A (0 0 1) slab of GeSiO$_4$ (P$\bar{4}$2$_1$m, No. 113) (16.7 Å thick film) was studied in r²SCAN, where its electron affinity equals 5.01 eV.

Within r²SCAN, the Va$_\text{N}^{0}$ defect (site 3 of 5) in Zr$_5$V$_2$C$_2$N$_5$ (P1, No. 1) (periodic cell with 28 atoms) (remark: doubtful: the cells may differ in a second way, such as a distortion that only some of them made, so their differences needn't come from the stated change) is found to have a largest shift of a host atom of 0.168 Å.

Within HSE06, the Pb$_\text{Ga}$ defect in Ti$_4$GaGeN$_2$ (P$\bar{6}$m2, No. 187) (1 out of 4) is found to have a density of states within about 0.4 eV of the Fermi level of 0.382 states/eV per atom.

Within PBEsol, Pb substituting for Ag in K2AgCuTe2 (P-6m2) (1 in 4) (remark: doubtful: the moment doesn't fit the electron count, so bands are partly filled on this k-mesh) is found to have a net spin moment of the cell of 0.556 μB and a largest spin moment on one atom of 0.129 μB.

A neutral Mg-on-Na antisite (site 3 of 4) in Na4MgSi2Se6 (C2) (26-atom cell) was studied in HSE06, where its computed widest gap near the Fermi level equals 2.950 eV, its computed gap between filled and empty levels equals 0.331 eV, its net spin moment of the cell equals 1 μB and its largest spin moment on one atom equals 0.115 μB. Experiment gives undoped Na4MgSi2Se6 (C2) a band gap of 2.85 eV (UV-vis-NIR diffuse reflectance).

The Te$_\text{As}$ defect (site 4 of 4) in In$_6$GaP$_3$As$_4$ (R3m, No. 160) (1 out of 16) was studied in PBEsol (remark: doubtful), where its substitution energy equals 0.34 eV.

Within PBEsol, a (1 0 0) slab of Fe$_2$NiAs (I4/mmm, No. 139) (5.2 Å thick film) is found to have a net moment of 1.35 μB/atom.

The Pt$_\text{Nb}$ defect in ferroelectric lithium niobate (R3c, No. 161) (1 out of 8) was studied in r²SCAN, where its substitution energy equals 9.81 eV.

A (0 0 1) slab of Ir$_8$Rh$_2$Co (C2/m, No. 12) (11.6 Å thick film) was studied in HSE06, where its net moment equals 0.49 μB/atom.

NbWRu2Co4 (P4mm) was studied in PBEsol, where its volume equals 12.3 Å³/atom.

Within HSE06, the Cl$_\text{Se}$ defect in a sheet of PtSSe (1 out of 12) (remark: doubtful: a missing or small moment may come from starting with too little spin, or none) is found to have a substitution energy of 1.21 eV.

Within SevenNet-l3i5 (machine-learned potential), a (1 0 0) slab of WAgCu (I4mm, No. 107) (10.9 Å thick film) is found to have a surface energy of 1.99 J/m2.

La2TaNbO8 (C2) was studied in r²SCAN, where its computed widest gap near the Fermi level equals 4.218 eV and its computed gap between filled and empty levels equals 4.218 eV.

Nb$_4$MoGe$_3$ (I4/mcm, No. 140) was studied in r²SCAN, where its density of states within about 0.4 eV of the Fermi level equals 0.555 states/eV per atom.

Within LDA, Sr$_2$Pt$_2$AlGa$_3$Si$_2$ (C2, No. 5) (remark: doubtful: it includes the strain energy of another functional's geometry) is found to have an energy of mixing from SrPtAl2Si and SrPtGa2Si in the I4mm structure of 2.858 meV/atom.

Within PET-OMat-S (machine-learned potential), Ga substituting for Pt (next to 8 Ni and 4 Pt) in Co2Pt5Ni5 (C2/m) (1 in 15) is found to have a substitution energy of -1.16 eV.

YPdAs2 (P4/nmm) was studied in PBEsol, where its volume equals 18.9 Å³/atom.

The Hf$_\text{Zn}$ defect (site 2 of 2) in 4H-zinc sulfide (1 out of 16) was studied in r²SCAN, where its substitution energy equals 1.77 eV.

The (100) surface of CoNi3 (Imm2) (6.1 Å film) was studied in LDA (remark: doubtful: it includes the strain energy of another functional's geometry), where its surface energy equals 3.46 J/m2.

A (1 0 0) slab of orthorhombic lithium thioindate (13.8 Å thick film) was studied in HSE06, where its mean distance to the nearest neighbour equals 2.394 Å, its distance between the film's outermost nuclei equals 11.98 Å and its shortest distance between two atoms equals 2.295 Å.

The Rb$_\text{Ba}$ defect (next to 6 Ba, 3 Pt and 4 Si) in Ba$_2$PtSi (Amm2, No. 38) (1 out of 16) was studied in LDA (remark: doubtful: it includes the strain energy of another functional's geometry), where its substitution energy equals 1.06 eV.

Within HSE06, Al substituting for Pb in La2Pd2Pb (P4/mbm) (1 in 6) is found to have a density of states within about 0.4 eV of the Fermi level of 0.474 states/eV per atom.

Within SG4, a neutral Ca vacancy in CaRhAsF (P4/nmm) (32-atom cell) is found to have a density of states within about 0.4 eV of the Fermi level of 0.353 states/eV per atom.

A (0 1 0) slab of BaSr$_4$O$_5$ (C2/m, No. 12) (5.5 Å thick film) was studied in PBEsol, where its ionization energy equals 2.83 eV.